Sr7PbO8 (Fm-3m) | hybrid DFT (HSE06) | calculated band gap 3.86 eV
Fe26Pt3 (R-3m) | DFT (r2SCAN) | calculated band gap 0.00 eV
Ni6Ge6P (Pmn21) | DFT (r2SCAN) | calculated band gap 0.00 eV
TlAgMg3Te5 (P1) | r2SCAN+rVV10 | calculated band gap 1.16 eV
RbScTe2 (P63/mmc) | hybrid DFT (HSE06) | calculated band gap 1.62 eV
α-Cr2O3 | hybrid DFT (HSE06) | calculated band gap 4.55 eV; vs experiment: band gap 3.5 eV (eskolaite)
Ba3NiZn2 (Cmcm) | DFT (r2SCAN) | calculated band gap 0.00 eV
PbTi2O6 (C2/m) | G0W0 with spin-orbit coupling | calculated band gap 2.26 eV
Zn16PbSn7Si8P32 (P-4) | DD-r2SCANH with spin-orbit coupling | calculated band gap 1.69 eV
monoclinic LaBiOS2 | hybrid DFT (HSE06) | calculated band gap 1.25 eV; vs experiment: LaBiOS2 (layered BiS2-type, P4/nmm): band gap 1.1 eV (ceramic, 300 K, ultraviolet photoemission)
Zr4C2PCl2 (P63/mmc) | DFT-PBEsol | calculated band gap 0.00 eV
CsCuHgSiS4 (I212121) | HSEsol | calculated band gap 3.29 eV
AlGe2VO8 (Cmmm) | hybrid DFT (HSE06) | calculated band gap 2.27 eV
SrPt4P6 (C2/m) | DFT (r2SCAN) | calculated band gap 0.36 eV
Cd3ZnTe4 (P-43m) | hybrid DFT (HSE06) | calculated band gap 1.71 eV
KCuRh2Se4 (R3m) | r2SCAN+rVV10 | calculated band gap 0.20 eV
Bi2O3 (Fd-3m) | hybrid DFT (HSE06) | calculated band gap 3.80 eV; vs experiment: Bi2O3 (α, monoclinic, P21/c): band gap 2.8 eV
CdZnS2 (P2/m) | r2SCAN+rVV10 | calculated band gap 2.02 eV
MgSnS2 (R-3m) | r2SCAN+rVV10 | calculated band gap 0.62 eV
TlCu2Te2 (I4/mmm) | DFT-PBEsol | calculated band gap 0.00 eV
Mg2Cr8Ir4Pd9Ag (P4/mmm) | hybrid DFT (HSE06) | calculated band gap 0.00 eV
YSc5N6 (C2/m) | DFT (r2SCAN) | calculated band gap 0.38 eV
KRhSe2 (R-3m) | hybrid DFT (HSE06) | calculated band gap 1.81 eV
CuZn5S5Cl (Pmc21) | hybrid DFT (HSE06) | calculated band gap 2.15 eV
Mg3Sn3Sb2I12 (P3m1) | DD-r2SCANH with spin-orbit coupling | calculated band gap 1.50 eV
CuZnPS4 (I-4) | hybrid DFT (HSE06) | calculated band gap 3.23 eV
CaSnGeO5 (C2/c) | hybrid DFT (HSE06) | calculated band gap 4.53 eV
wurtzite-derived ZnSiN2, start: r²SCAN | GW (G₀W₀@r2SCAN) | calculated band gap 5.20 eV
Be7O6S (R3) | r2SCAN+rVV10 | calculated band gap 5.82 eV
Cs8Zr4Ti12O35Te (P1) | hybrid DFT (HSE06) | calculated band gap 3.22 eV
CuNbO3 (C2/m) | hybrid DFT (HSE06) | calculated band gap 2.25 eV; vs experiment: band gap 2.0 eV
CaSn4Te5 (C2/m) | hybrid DFT (HSE06) | calculated band gap 0.85 eV